CdAl2GeO6 (space group C2/c) was studied in r2SCAN + SOC, where its r2SCAN gap with the coupling equals 2.95 eV.

Sr5Sn2P6 (space group Pbam) was studied in r2SCAN + SOC, where its r2SCAN gap with the coupling equals 0.40 eV.

MgCdP2O7 (space group C2) was studied in r2SCAN + SOC, where its r2SCAN gap with the coupling equals 4.57 eV.

GeS (space group P2_1/m) was studied in r2SCAN + SOC, where its r2SCAN gap with the coupling equals 0.23 eV. In experiments on GeS (orthorhombic layered alpha-GeS, Pnma), the band gap is 1.56 eV (300 K, optical absorption).

Sr2ScGaS5 (space group Cmc21) was studied in r2SCAN + SOC, where its r2SCAN gap with the coupling equals 2.26 eV.

Rb3KBi2O5 (space group Cm) was studied in r2SCAN + SOC, where its r2SCAN gap with the coupling equals 3.23 eV.

C16H8Br2O4 (space group C2/c) was studied in r2SCAN + SOC, where its r2SCAN gap with the coupling equals 3.56 eV.

C24H24N10O2Pd (space group P-1) was studied in r2SCAN + SOC, where its r2SCAN gap with the coupling equals 1.96 eV.

C16H9ClF3N3O2 (space group Pc) was studied in r2SCAN + SOC, where its r2SCAN gap with the coupling equals 3.22 eV.

MgH2Cl2 (space group C2/m) was studied in r2SCAN + SOC, where its r2SCAN gap with the coupling equals 7.06 eV.

ZnV2O6 (space group C2/c) was studied in r2SCAN + SOC, where its r2SCAN gap with the coupling equals 2.47 eV. Measurements on ZnV2O6 (C2/m) find a band gap of 2.09 eV (powder, diffuse reflectance).

Within r2SCAN + SOC, Rb3V5O14 (space group P31m) is found to have a r2SCAN gap with the coupling of 2.41 eV.

Within r2SCAN + SOC, C5H5NIBr (space group P-1) is found to have a r2SCAN gap with the coupling of 1.92 eV.

C12H26Br2CaN6O8 (space group P-1) was studied in r2SCAN + SOC, where its r2SCAN gap with the coupling equals 4.63 eV.

Within r2SCAN + SOC, Li2O (space group P4_2/mnm) is found to have a r2SCAN gap with the coupling of 4.24 eV. Measurements on Li2O (Fm-3m) find an optical gap of 6.6 eV (optical absorption).

Within r2SCAN + SOC, Rb5TaS4F2 (space group Amm2) is found to have a r2SCAN gap with the coupling of 3.36 eV.

Within r2SCAN + SOC, K4AgAt3 (space group Cmmm) is found to have a r2SCAN gap with the coupling of 2.10 eV.

Within r2SCAN + SOC, C8H2O4F4·2H2O (space group P2_1/c) is found to have a r2SCAN gap with the coupling of 3.14 eV.

RbLiPdCl6 (space group P312) was studied in r2SCAN + SOC, where its r2SCAN gap with the coupling equals 1.78 eV.

Within r2SCAN + SOC, CaY2SnO6 (space group R-3) is found to have a r2SCAN gap with the coupling of 4.70 eV.

CsSbPoO6 (space group Imma) was studied in r2SCAN + SOC, where its r2SCAN gap with the coupling equals 0.36 eV.

Within r2SCAN + SOC, Cs2Ga6Ge3Te14 (space group P-3m1) is found to have a r2SCAN gap with the coupling of 0.66 eV.

Within r2SCAN + SOC, BaAl2Si2O8 (space group P-3m1) is found to have a r2SCAN gap with the coupling of 4.90 eV.

Sr2CuInO3S (space group P4/nmm) was studied in r2SCAN + SOC, where its r2SCAN gap with the coupling equals 1.18 eV. Experimentally, it has a band gap of 2.29 eV (powder, diffuse reflectance).

Within r2SCAN + SOC, CsGaH4 (space group Pnma) is found to have a r2SCAN gap with the coupling of 5.29 eV.

Within r2SCAN + SOC, NaHF2 (space group R-3m) is found to have a r2SCAN gap with the coupling of 7.79 eV.

Ca5SiO4(AsO4)2 (space group P212121) was studied in r2SCAN + SOC, where its r2SCAN gap with the coupling equals 4.47 eV.

Rb2TeOF4 (space group Cmcm) was studied in r2SCAN + SOC, where its r2SCAN gap with the coupling equals 5.53 eV.

Within r2SCAN + SOC, Al9Si2O16(BO3) (space group Cm) is found to have a r2SCAN gap with the coupling of 5.67 eV.

Cs(NH3)OH (space group C2/m) was studied in r2SCAN + SOC, where its r2SCAN gap with the coupling equals 4.48 eV.

B6N6H10 (space group C2/c) was studied in r2SCAN + SOC, where its r2SCAN gap with the coupling equals 4.75 eV.

Co2Sn3S3 (space group R-3) was studied in r2SCAN + SOC, where its r2SCAN gap with the coupling equals 0.73 eV.